Calculated properties

Crystal & Symmetry & Case & measured & Theory & Remark & Ionization potential [eV] \\
\hline
TiO2(B) & C2/m & (001) surface, 19.0 Å film & TiO2 (P42/mnm): ionisation energy 7.36 eV (single crystal, (001) face, photoelectron spectroscopy) & GGA-PBE & doubtful: the k-points may have missed a band edge, or a crossing of bands & 6.95 \\
rock salt BaS(110) & - & film thickness 15.7 Å & BaS (cubic, Fm-3m): ionisation energy 4.9 eV (298 K, photoelectric threshold) & revPBE+D3 & - & 3.13 \\